First-principles data

With PBE0-1/3+SOC, we obtain for hexagonal Ba2Cl6Sr (P-62m) a calculated VBM–CBM gap of 7.05 eV.
With DD-r²SCANH, we obtain for monoclinic yttrium niobate (P2/c) a calculated VBM–CBM gap of 5.88 eV. Experimentally, YNbO4 (C2/c) has a band gap of 4.1 eV (powder, absorption edge and luminescence excitation).
With DFT-HSE06, we obtain for L12 Fe3Ga (Pm-3m) ([001]–[110] shear strain: +1.5%) a calculated VBM–CBM gap of 0.00 eV.
Calculations on orthorhombic RuTi5 (Cmmm) with DFT-r2SCAN yield a calculated VBM–CBM gap of 0.00 eV.
With DSH, we obtain for monoclinic O8P2SnSr (C2/m) a calculated VBM–CBM gap of 8.13 eV. Experimentally, O8P2SnSr (phase not stated) has an optical gap of 3.76 eV (UV absorption edge, UV-Vis absorption).
With revTPSS, we obtain for tetragonal As2CuSn (I-42d) a calculated VBM–CBM gap of 0.00 eV.
With HISS, we obtain for Hg2Cd2S3Se (P3m1) a calculated VBM–CBM gap of 1.30 eV.
Calculations on rhombohedral CrF6Rb (R-3) (ε_biax = -3.6% in the (0001) plane, all other strains zero) with LDA+U yield a calculated VBM–CBM gap of 1.78 eV.